Calculated properties

1. NiRu2Al in F-43m: PBEsol density of states within about 0.2 eV of the Fermi level 1.209 states/eV per atom, mean Fermi velocity 1.604 10⁵ m/s
2. rock-salt NbC in Fm-3m, +3% (001) biaxial strain, out-of-plane dimension fixed: PBEsol density of states within about 0.2 eV of the Fermi level 0.388 states/eV per atom, mean Fermi velocity 7.774 10⁵ m/s, Drude plasma energy (mean over directions) 7.250 eV, Drude plasma energy (in the basal plane) 7.201 eV, Drude plasma energy (along c) 7.347 eV, resistivity times mean free path, ρλ (mean over directions) 7.353 10⁻¹⁶ Ω m²
3. Cu3Au-type Ag3Au: BLYP (remark: doubtful) density of states within about 0.2 eV of the Fermi level 0.314 states/eV per atom, mean Fermi velocity 10.10 10⁵ m/s
4. IrAl3 in P63/mmc, -4.5% biaxial strain in the (0001) plane: RPBE density of states within about 0.2 eV of the Fermi level 0.235 states/eV per atom, energy relative to the unstrained cell 91.14 meV/atom, mean in-plane stress, positive in tension -22.53 GPa
5. β-LiAl in Fd-3m, -1% biaxial strain in the (001) plane: PBE density of states within about 0.2 eV of the Fermi level 0.176 states/eV per atom, mean Fermi velocity 5.605 10⁵ m/s, Drude plasma energy (mean over directions) 2.983 eV, Drude plasma energy (in the basal plane) 2.873 eV, Drude plasma energy (along c) 3.190 eV, resistivity times mean free path, ρλ (mean over directions) 33.83 10⁻¹⁶ Ω m²
6. tetragonal Cu2RhPt in P4mm: r2SCAN density of states within about 0.2 eV of the Fermi level 1.123 states/eV per atom, mean Fermi velocity 2.955 10⁵ m/s, shear modulus (Hill average) 77.02 GPa, Young's modulus (Hill average) 206.0 GPa, elastic constant C11 335.2 GPa, elastic constant C12 141.3 GPa
7. hcp Sc in P63/mmc, -1.5% uniaxial strain along [0001]: r2SCAN density of states within about 0.2 eV of the Fermi level 1.864 states/eV per atom, mean Fermi velocity 2.462 10⁵ m/s, Drude plasma energy (mean over directions) 3.871 eV, Drude plasma energy (in the basal plane) 3.189 eV, Drude plasma energy (along c) 4.962 eV, resistivity times mean free path, ρλ (mean over directions) 9.066 10⁻¹⁶ Ω m²
8. fcc Cu, +2% uniaxial deformation along [111]: r2SCAN density of states within about 0.2 eV of the Fermi level 0.286 states/eV per atom, mean Fermi velocity 11.39 10⁵ m/s, Drude plasma energy (mean over directions) 9.215 eV, Drude plasma energy (in the basal plane) 9.229 eV, Drude plasma energy (along c) 9.188 eV, resistivity times mean free path, ρλ (mean over directions) 6.633 10⁻¹⁶ Ω m²; vs observed: unstrained Cu (Fm-3m): plasma energy = 8.8 eV (Drude fit to optical data), plasma energy = 9.3 eV (bulk), plasma energy = 9.3 eV (bulk, Drude parameter)
9. cubic NbSe in Pm-3m: PBEsol density of states within about 0.2 eV of the Fermi level 0.553 states/eV per atom, shear modulus (Hill average) 52.29 GPa, Young's modulus (Hill average) 138.9 GPa, elastic constant C11 334.8 GPa, elastic constant C12 34.66 GPa, elastic constant C44 20.97 GPa
10. tetragonal TiTaNbC3 in I4mm: r2SCAN+SOC density of states within about 0.2 eV of the Fermi level 0.309 states/eV per atom, Drude plasma energy (mean over directions) 6.687 eV, Drude plasma energy (in the basal plane) 6.657 eV, Drude plasma energy (along c) 6.747 eV, resistivity times mean free path, ρλ (mean over directions) 8.636 10⁻¹⁶ Ω m², resistivity times mean free path, ρλ (in the basal plane) 8.809 10⁻¹⁶ Ω m²
11. hcp Os, -1.6% (0001) biaxial strain: r2SCAN density of states within about 0.2 eV of the Fermi level 0.555 states/eV per atom, mean Fermi velocity 8.506 10⁵ m/s, energy relative to the unstrained cell 22.11 meV/atom, mean in-plane stress, positive in tension -16.54 GPa
12. bcc Li, -4.5% (001) biaxial strain, out-of-plane dimension fixed: optB88-vdW density of states within about 0.2 eV of the Fermi level 0.474 states/eV per atom, mean Fermi velocity 8.214 10⁵ m/s, Drude plasma energy (mean over directions) 6.928 eV, Drude plasma energy (in the basal plane) 6.948 eV, Drude plasma energy (along c) 6.888 eV, resistivity times mean free path, ρλ (mean over directions) 8.787 10⁻¹⁶ Ω m²; vs observed: unstrained Li (Im-3m): plasma energy = 6.4 eV (Drude fit to optical data), plasma energy = 6.4 eV (by fitting optical data)
13. TiAl3-type InPd3 in I4/mmm: r2SCAN density of states within about 0.2 eV of the Fermi level 0.362 states/eV per atom, mean Fermi velocity 7.236 10⁵ m/s, Drude plasma energy (mean over directions) 5.889 eV, Drude plasma energy (in the basal plane) 5.588 eV, Drude plasma energy (along c) 6.449 eV, resistivity times mean free path, ρλ (mean over directions) 11.44 10⁻¹⁶ Ω m²
14. fluorite-type CoSi2 in Fm-3m: PBEsol density of states within about 0.2 eV of the Fermi level 0.339 states/eV per atom, mean Fermi velocity 7.552 10⁵ m/s, Drude plasma energy (mean over directions) 6.479 eV, resistivity times mean free path, ρλ (mean over directions) 9.187 10⁻¹⁶ Ω m²; vs observed: plasma energy = 5.8 eV (optical)
15. B2 PdCu in Pm-3m, -1.5% biaxial strain in the (110) plane: r2SCAN (remark: doubtful) density of states within about 0.2 eV of the Fermi level 0.566 states/eV per atom
16. dhcp Ag, -4.5% (0001) biaxial strain, out-of-plane dimension fixed: PBE density of states within about 0.2 eV of the Fermi level 0.267 states/eV per atom, mean Fermi velocity 13.99 10⁵ m/s, mean in-plane stress, positive in tension -13.98 GPa